Simulation summary

| crystal | symmetry | case | observed | functional | remark | result |
|---|---|---|---|---|---|---|
| Ba2 O6 Ti1 Zr1 | P4/mmm | uniaxial strain ∥ [100]: +2% | - | PET-OMAD-S (machine-learned potential) | - | mean atomic volume 13.7 Å^3/atom |
| F1 Nb1 P1 | Cmmm | uniaxial strain ∥ [010]: -3.6% | - | PET-MAD-S 1.6 (machine-learned potential) | - | mean atomic volume 16.1 Å^3/atom |
| TiSSe | - | sheet, on the lattice of SnSSe | - | MS2 | doubtful | conduction band minimum below the vacuum level 5.38 eV |
| Hf1 Si4 V2 Zr1 | Pmm2 | - | - | DFT-PBEsol | - | mean atomic volume 15.3 Å^3/atom |
| chalcopyrite ZnSiP2 | I-42d | - | smallest direct gap 2.96 eV (300 K, electroreflectance) | DFT-PBE | - | computed min. direct gap 1.357 eV |
| Al8 Cr6 In8 Ir7 | Fmm2 | - | - | DFT-PBE | - | heat of formation -0.15 eV/atom |
| CaSn2O3 | P4/nmm | - | - | DFT (LDA) | doubtful: it includes the strain energy of another functional's geometry | heat of formation -1.95 eV/atom |
| Al4 B2 N3 Sb3 | P3m1 | - | - | rVV10 | - | heat of formation -0.04 eV/atom |
| B1 In1 N2 | R3m | - | - | DFT-PBE | - | mean atomic volume 10.8 Å^3/atom |
| Zn3P2 | Pn-3m | - | - | PBE+D3(BJ) | doubtful | electronic DOS in a window of about ±0.2 eV centered on the Fermi energy 0.128 states/eV per atom |
| Al12 Ta1 | Im-3 | - | - | SevenNet-0 (machine-learned potential) | without LO-TO splitting | maximum zone-center phonon frequency (no LO-TO splitting) 296 cm^-1 |
| Hf1 In2 Mn1 Si2 | P-3m1 | - | - | SevenNet-0 (machine-learned potential) | - | heat of formation 0.11 eV/atom |
| C1 Hf1 N2 W2 | P3m1 | pressurized to 6 GPa | - | DFT (r2SCAN) | - | mean atomic volume 10.6 Å^3/atom |
| ordered MgS0.2Te0.8 | R3m | - | - | DFT-PBE | - | mean atomic volume 32.0 Å^3/atom |
| O1 Pb1 | Pmn2_1 | - | O1 Pb1 (P4/nmm): volume 19.83 Å³/atom (295 K, diffraction) | DFT (LDA) | - | mean atomic volume 17.8 Å^3/atom |
| Hg1 Na1 P1 | P6_3mc | - | - | PET-OMAD-S (machine-learned potential) | - | bulk elastic modulus 32 GPa |
| Al2 Ga1 In1 N4 | P-42m | -0.5% (001) biaxial strain | - | DFT-PBEsol | - | εs 10.0 |
| Br6 Cs1 Rb1 Sn2 | P4/mmm | - | - | DFT-PBE | - | heat of formation -1.30 eV/atom |
| RbInCu2O4 | Amm2 | - | - | revTPSS | - | computed Eg 0.00 eV |
| InGaAl2O6 | R3 | at 2.5 GPa | - | DFT-PBEsol | - | mean atomic volume 9.7 Å^3/atom |
| ordered Hf0.5Ti0.5O2 | P-4m2 | pressurized to 12 GPa | - | DFT (LDA) | doubtful | CBM effective mass 0.89 m0 |
| As1 Cs1 I2 Sr2 | P-6m2 | - | - | PET-MAD-S 1.6 (machine-learned potential) | - | heat of formation -1.70 eV/atom |
| Ag1 Al3 La1 | I4mm | - | - | AM05 | - | computed Eg 0.00 eV |
| C2 N3 Nb2 W3 | P-6m2 | - | - | RPBE | doubtful: it includes the strain energy of another functional's geometry | heat of formation -0.36 eV/atom |